Calculated properties

| Formula | Space group | System | Theory | Result | expt. |
|---|---|---|---|---|---|
| α-TeO2 | P41212 | wavelength: 589 | HSE06 with independent particles | optical absorption coefficient at 589 nm (HSE06 bands) 0 per μm; independent-particle optical dielectric constant from the HSE06 band structure 4.59; Vd (HSE06 bands) 21.2 | electronic permittivity 5.38 (alpha, tetragonal paratellurite, single crystal, along c, 300 K, FT-IR reflectance) |
| 3C-SiC | F-43m | wavelength: 589 | HSE06 with independent particles | optical absorption coefficient at 589 nm (HSE06 bands) 0 per μm; independent-particle optical dielectric constant from the HSE06 band structure 5.96 | electronic permittivity 6.38 (3C, infrared transmission) |